Calculated properties

## Pt$_{3}$Mg [No. 166]
r²SCAN+rVV10 results
formation energy: -0.38 eV per atom
lab value: Pt3Mg (Pm-3m): formation enthalpy -178 kJ/mol, or -0.461 eV per atom (at 298 K, by solution calorimetry)

## hafnium zirconate [No. 2]
r²SCAN+rVV10 results
formation energy: -3.86 eV per atom

## Cu$_{6}$Mg$_{6}$Sr$_{6}$Ba$_{3}$As$_{4}$P$_{8}$ [No. 12]
DFT-HSE06 results
formation energy: -0.97 eV per atom

## PdMo$_{2}$B$_{2}$ [No. 59]
DFT-r2SCAN results
formation energy: -0.39 eV per atom

## TaCoZn2 [F-43m]
DFT-r2SCAN results
formation energy: -0.01 eV per atom

## Sr$_{9}$C$_{28}$O$_{6}$ [No. 149]
r²SCAN+rVV10 results
formation energy: -0.83 eV per atom

## Sc9Ti2Ta2C11 [P-1]
DFT-r2SCAN results
formation energy: -0.71 eV per atom

## WAlYO$_{5}$ [No. 55]
DFT-r2SCAN results
formation energy: -3.04 eV per atom